[EAM (force field)] tetrataenite (FeNi): mean atomic volume = 10.3 Å³/atom; vs lab value: volume 11.49 Å³/atom (diffraction)